r2SCAN meta-GGA run on PdSiO3 in R-3 finished: D_calc = 3.65 g/cm^3, energy above the lowest-energy combination of other phases = 128 meV per atom, cohesion energy = 5.38 eV per atom
a learned potential, on a structure that the potential relaxed and DFT didn't run on NaZr₁₂O₆ in P2/m finished: V_MLIP (MLIP-relaxed geometry, not DFT-relaxed) = 17.74 Å^3/atom, energy of formation ΔE_f from a machine-learned interatomic potential at the geometry optimized with that potential rather than DFT = -1.673 eV per atom, ΔE_MLIP vs. competing phases (MLIP-relaxed, not DFT-relaxed) = 231 meV per atom
r2SCAN+rVV10 run on W₇Se₂₂ in P1 finished: D_calc = 6.96 g/cm^3, energy above the lowest-energy combination of other phases = 33 meV per atom, cohesion energy = 4.49 eV per atom
HSE06 hybrid DFT run on ThCu₂P₂ in P3̄m1 finished: theoretical smallest direct gap = 0.98 eV, theoretical electronic band gap E_g with SOC included = 0.35 eV
HSE06 hybrid DFT run on CuAlTe2 in I-42d finished: theoretical smallest direct gap = 2.26 eV [lab value: band gap 2.06 eV]
r2SCAN+rVV10 run on TlCl in Pnma finished: atomic volume = 29.6 Å^3/atom [lab value: TlCl (Pm-3m): volume 29.68 Å³/atom (diffraction)]
r2SCAN+U run on CuReO4 in Fd-3m finished: D_calc = 6.36 g/cm^3, energy above the lowest-energy combination of other phases = 39 meV per atom [lab value: CuReO4 (phase not stated): density 5.7 g/cm³]
HSE06 hybrid DFT run on Sr₂SnO₄ in Pbam finished: theoretical smallest direct gap = 4.27 eV [lab value: Sr2SnO4 (Cmce): optical gap 4.6 eV (roughly, at an unstated temperature, by optical absorption)]
r2SCAN meta-GGA run on Li₁₁Ti₅O₁₆ in P1̄ finished: enthalpy of formation = -2.75 eV per atom
r2SCAN meta-GGA run on TaNb2Re3 in P-3m1 finished: D_calc = 15.79 g/cm^3, energy above the lowest-energy combination of other phases = 1 meV per atom, cohesion energy = 7.65 eV per atom, total density of states (TDOS) at E_F = 0.22 per eV per atom
r2SCAN meta-GGA run on Ga2Al4CrV4SiO24 in P1 finished: D_calc = 3.60 g/cm^3, energy above the lowest-energy combination of other phases = 30 meV per atom, cohesion energy = 5.81 eV per atom
r2SCAN meta-GGA run on Ti2CoAl3 in Pmm2 finished: bulk modulus = 126 GPa
r2SCAN meta-GGA run on (120)-oriented Pd₅Tl₃ surface in Pbcm finished: work function φ = 4.28 eV
r2SCAN meta-GGA run on Sc9Co3Sn4 in Pm-3m, neutral Sc vacancy finished: vacancy-induced change in total magnetic moment = -3.53 Bohr magnetons
r2SCAN meta-GGA run on RbSr₄GdAg₆(AsO₄)₆ in P1̄ (remark: the magnetic order is undecided) finished: net spin moment = 0.17 Bohr magnetons per atom
r2SCAN+rVV10 run on YBi₁₂Cu₆O₁₄Se₆ in P4mm finished: atomic volume = 17.2 Å^3/atom